DFT results

| compound | space group | system | functional | remark | result | experiment |
|---|---|---|---|---|---|---|
| trigonal Pb5Se4Te | P3m1, #156 | - | r²SCAN | doubtful: it includes the strain energy of another functional's geometry | E_f -0.50 eV/atom | - |
| triclinic H3CdSBr3 | P1, #1 | - | PET-MAD-S 1.6+D3(BJ) (machine-learned potential) | - | volume 22.7 Å³/atom | - |
| Sc4BiSe3 | Fmmm | - | LDA | - | electronic DOS in a window of about ±0.4 eV centered on the Fermi energy 0.618 states/eV per atom | - |
| YSc4InN6 | P3m1 | - | GW (G₀W₀@HSE06) | - | calculated band gap 1.48 eV | - |
| GeClF3 | Cmc21 | at 4 GPa | r²SCAN+D3(BJ) | - | calculated direct gap Eg,dir 5.035 eV | - |
| rhombohedral PtCo2Ge4 | R-3m, #166 | - | GGA-PBEsol | - | volume 14.7 Å³/atom | - |
| orthorhombic CH4N2O | Pnma, #62 | - | HSE06+D3 | - | volume 8.2 Å³/atom | - |
| orthorhombic TiRhPtCu | Pmmm, #47 | at 4.5 GPa | r²SCAN | - | lattice parameter a 3.504 Å; b-axis length 3.851 Å; lattice parameter c 4.012 Å; ρ_calc 12.56 g/cm^3; mean nearest-neighbour (NN) spacing 2.603 Å; shortest Ti–neighbor distance in the first coordination shell 2.603 Å | - |
| orthorhombic CsRbCaH4 | Cmcm, #63 | - | PET-OMat-S (machine-learned potential) | - | K0 17 GPa | - |
| monoclinic MnO | Cm, #8 | at 8 GPa | r²SCAN | - | magnetic moment per atom 0.00 μ_B/atom | - |
| WCl6 | R-3 | at 6 GPa | HSE06+D3 | - | volume 20.9 Å³/atom | WCl6 (R-3) at ambient pressure: volume = 25.50 Å³/atom (diffraction) |
| hexagonal HfTi3Sn2 | P-6m2, #187 | - | optB88-vdW | - | electronic DOS in a window of about ±0.4 eV centered on the Fermi energy 0.928 states/eV per atom | - |